Compound	Space group	experiment	Method	Remark	Formation energy [eV per atom]
Hf₃Sb₂Sc	P4̄m2, No. 115	-	DFT-r2SCAN	-	-0.48
Sb₃Sn	R3̄m, No. 166	-	DFT-HSE06	-	0.00
AuInSc	P6̄2m, No. 189	-	DFT-r2SCAN	-	-0.76
lanthanum antimonide (LaSb)	P6₃/mmc, No. 194	LaSb (Fm-3m): formation enthalpy = -261.1 kJ/mol (300 K, direct-reaction isoperibol calorimetry)	SCAN+rVV10	-	-1.12
SrHg2P2	P-3m1	-	r2SCAN+rVV10	doubtful: it includes the strain energy of another functional's geometry	-0.46
Al₆CuRu₃	P3m1, No. 156	-	MACE-MPA-0 (machine-learned potential)	-	-0.45
MoS₄Se₂Ta₂	P3m1, No. 156	-	r2SCAN+D3(BJ)	-	-1.08
Ca₃CoNb₂O₉	P3̄m1, No. 164	-	optB86b-vdW	doubtful: it includes the strain energy of another functional's geometry	-2.80
C₅Hf₃NSc₂Y	P1, No. 1	-	DFT-PBEsol	-	-0.87
Ag₄Pt₃	Imm2, No. 44	-	GAM	doubtful: it includes the strain energy of another functional's geometry	0.10
AsLa₅Sb₄	Immm, No. 71	-	DFT-r2SCAN	-	-1.59
BiNbO₆Pb₂	C2/m, No. 12	-	DFT-PBEsol	-	-1.76
Li2RuBr6	R-3	-	revTPSS	doubtful: it includes the strain energy of another functional's geometry	-0.91
Zr3C2N	Immm	-	OFR2	-	-1.42
Cr₅MgS₈	F4̄3m, No. 216	-	DFT-PBEsol	-	-0.81
magnesium metaborate (MgB₂O₄)	I4/m, No. 87	-	DFT-r2SCAN	-	-2.58
Bi₂MgO₆	C2/m, No. 12	-	SCAN	-	-1.17
ordered inverse spinel zinc orthotitanate	-	formation enthalpy = -1649.8 kJ/mol (tetragonal, 298 K)	DFT-PBEsol	-	-2.16
PbSi₃Sn₄	Amm2, No. 38	-	DFT-r2SCAN	-	0.21
Co4IrPtNi2Al8	Fmm2	-	DFT (LDA)	doubtful: it includes the strain energy of another functional's geometry	-0.70
Co₂Pt₃	R3̄m, No. 166	-	PET-OMat-S (machine-learned potential)	-	0.00
Ba2IrPdIn4	Amm2	-	PET-OMat-S (machine-learned potential)	-	-0.47
WPBi	I4/mmm	-	DFT-HSE06	doubtful: it includes the strain energy of another functional's geometry	0.00
MoNi7	P-6m2	-	PET-OMat-S (machine-learned potential)	-	-0.01
Fe₂GaHf₂InIr₂	P4̄m2, No. 115	-	DFT-PBEsol	-	-0.52
strontium orthosilicate (Sr₂SiO₄)	I4/mmm, No. 139	Sr2SiO4 (Pnma): formation enthalpy = -2270.5 kJ/mol (298 K)	DFT (LDA)	-	-3.40
V3CP	Cmcm	-	DFT-PBEsol	-	-0.78
Fe₈Mn₄NiPd	C2, No. 5	-	DFT-PBEsol	doubtful	0.04
BiTl₃	P6₃/mmc, No. 194	-	PET-MAD-S 1.6 (machine-learned potential)	-	0.04
Zr4RhMn	I422	-	DFT-r2SCAN	-	-0.23
Mn2Pt3Ni3	P1	-	DFT-PBEsol	-	-0.07
Pd₄Ti₃	I4/mmm, No. 139	-	DFT-r2SCAN	-	-0.59